* erbium rhodium germanide Er2Rh12Ge7 in P-6, hexagonal: DFT-r2SCAN ratio of the two largest principal plasma energies (smaller/larger) 0.53, solar absorptance α_s (flat surface) 41 %, T_vis (daylight, 10 nm thick film) 23 %, localised surface plasmon Q factor (−ε_1/ε_2) for 633 nm light 0.16, optical reflectance for 633 nm light 59 %, reflectance difference between polarizations at 633 nm 3 points
* rubidium scandium fluoride RbScF4 in Pmmn, orthorhombic, gap: G0W0: the Bethe-Salpeter equation (on r²SCAN's bands) E_b^BSE (lowest singlet exciton) 2.921 eV, splitting between the lowest singlet and the first non-dark singlet 0.000 meV, ΔE_ST 173.4 meV
* tetragonal BaMoO4: r²SCAN+U static k value 9.5; vs expt.: static permittivity = 8.6 (polycrystal, microwave dielectric measurement)
* Pt2InTe3 in P-3m1: DFT-r2SCAN ratio of the two largest principal plasma energies (smaller/larger) 1, solar absorptance α_s (flat surface) 44 %, T_vis (daylight, 10 nm thick film) 21 %, localised surface plasmon Q factor (−ε_1/ε_2) for 633 nm light 0.00, optical reflectance for 633 nm light 55 %, reflectance difference between polarizations at 633 nm 13 points
* LiV(HPO4)(PO4) in Pc, monoclinic: r²SCAN+U E_f -2.35 eV per atom
* niobium phosphide Nb3P2 in Pnma, orthorhombic: r²SCAN+rVV10, from the Fermi surface average unscreened plasma frequency 3.02 eV
* calcium zinc oxide Ca4ZnO5 in I4, tetragonal, (130)-oriented surface: DFT-r2SCAN IP 4.19 eV
* rhombohedral Bi2Te3: r²SCAN+rVV10 V/N 35.0 Å³ per atom; vs expt.: volume = 33.87 Å³/atom (diffraction)